Computed values

beta-Sn in I41/amd, -3% uniaxial strain along [110]
functional: DFT (PBEsol)
mean atomic volume: 26.6 Å3/atom
lab value: unstrained Sn (I41/amd): volume 27.05 Å³/atom (diffraction)

BeSe in P42/mnm, -2% uniaxial strain along [001]
functional: hybrid DFT (HSE06)
mean atomic volume: 17.7 Å3/atom

B2NP in I-42d, at 3 GPa
functional: LAK
mean atomic volume: 8.6 Å3/atom

Tl<sub>3</sub>BiS<sub>4</sub> in I4/mmm, No. 139
functional: hybrid DFT (HSE06)
mean atomic volume: 25.5 Å3/atom

Zr6Nb in R-3
functional: hybrid DFT (HSE06)
mean atomic volume: 22.5 Å3/atom

rock-salt yttrium(III) nitride in Fm-3m, No. 225, biaxially strained by +1.5% in the (001) plane
functional: DFT (r2SCAN)
mean atomic volume: 15.0 Å3/atom
lab value: unstrained YN (Fm-3m): volume 14.65 Å³/atom (diffraction)

RhLi2Ga in P4/mmm
functional: PET-MAD-S 1.6 (machine-learned potential)
mean atomic volume: 13.4 Å3/atom
lab value: RhLi2Ga (F-43m): volume 13.72 Å³/atom (diffraction)

Zr<sub>2</sub>BTe in P6<sub>3</sub>/mmc, No. 194
functional: DFT (r2SCAN)
mean atomic volume: 19.4 Å3/atom

CdIn<sub>2</sub>SiO<sub>6</sub> in R3, No. 146, biaxially strained by +1.5% in the (0001) plane
functional: DFT (PBEsol)
mean atomic volume: 11.6 Å3/atom

ZnScGaSeS<sub>2</sub>Te in P1, No. 1
functional: MACE-MPA-0+D3(BJ) (machine-learned potential)
mean atomic volume: 25.3 Å3/atom

Mg2WAu3 in P4/mmm
functional: MACE-MPA-0 (machine-learned potential)
mean atomic volume: 17.1 Å3/atom

SnSe<sub>2</sub>O<sub>6</sub> in P2<sub>1</sub>/c, No. 14, biaxially strained by -2.4% in the (100) plane
functional: DFT (PBEsol)
mean atomic volume: 14.6 Å3/atom

boron monoselenide in Fmm2, No. 42
functional: r2SCAN+rVV10
mean atomic volume: 16.5 Å3/atom

HfTaMo<sub>2</sub>C<sub>4</sub> in Cmmm, No. 65
functional: SevenNet-l3i5 (machine-learned potential)
mean atomic volume: 11.1 Å3/atom

Hf3ZrMo6Cr2 in R3m
functional: BEEF-vdW
mean atomic volume: 17.4 Å3/atom

theta-Al2O3 in C2/m
functional: DFT (r2SCAN)
mean atomic volume: 9.4 Å3/atom
lab value: volume 9.37 Å³/atom (diffraction)

Sc<sub>2</sub>RuNi in P4/mmm, No. 123
functional: PET-OMAD-S (machine-learned potential)
mean atomic volume: 15.6 Å3/atom

HfZrMo4 in F-43m
functional: AM05
mean atomic volume: 17.6 Å3/atom

Ca<sub>2</sub>SnGeSe<sub>4</sub> in P2/m, No. 10
functional: DFT-LDA
mean atomic volume: 24.5 Å3/atom

CaZrV<sub>2</sub>O<sub>8</sub> in I-4m2, No. 119
functional: DFT (r2SCAN)
mean atomic volume: 12.6 Å3/atom

ZnIn2SnO6 in R3, -1.2% uniaxial strain along [0001]
functional: DFT (PBEsol)
mean atomic volume: 12.0 Å3/atom

Au<sub>3</sub>Al in P4/mmm, No. 123
functional: vdW-DF-cx
mean atomic volume: 16.6 Å3/atom

BaScSe<sub>2</sub> in R-3m, No. 166
functional: HISS
mean atomic volume: 26.4 Å3/atom

ScAuS<sub>2</sub> in R3m, No. 160
functional: DFT (PBEsol)
mean atomic volume: 19.8 Å3/atom

Cu<sub>2</sub>CaGeTe<sub>4</sub> in I-42m, No. 121, biaxially strained by -1.6% in the (100) plane
functional: DFT (r2SCAN)
mean atomic volume: 30.0 Å3/atom

Sn4Se3Te in R-3m
functional: DFT (PBEsol)
mean atomic volume: 27.4 Å3/atom

NbWSbP in Imm2, No. 44
functional: TM
mean atomic volume: 17.5 Å3/atom

Ga<sub>2</sub>Al<sub>2</sub>As<sub>3</sub>P in Cmm2, No. 35
functional: DFT-LDA
mean atomic volume: 21.8 Å3/atom

dilithium cyanamide in R-3m, No. 166
functional: DFT (PBEsol)
mean atomic volume: 10.5 Å3/atom
lab value: Li2CN2 (I4/mmm): volume 11.78 Å³/atom (diffraction)

ScNbFe<sub>4</sub> in F-43m, No. 216
functional: r2SCAN+rVV10
mean atomic volume: 13.9 Å3/atom

VWPd<sub>2</sub> in Cmmm, No. 65
functional: DFT (r2SCAN)
mean atomic volume: 14.5 Å3/atom

Ga<sub>2</sub>STe<sub>2</sub> in Imm2, No. 44
functional: DFT (PBEsol)
mean atomic volume: 27.8 Å3/atom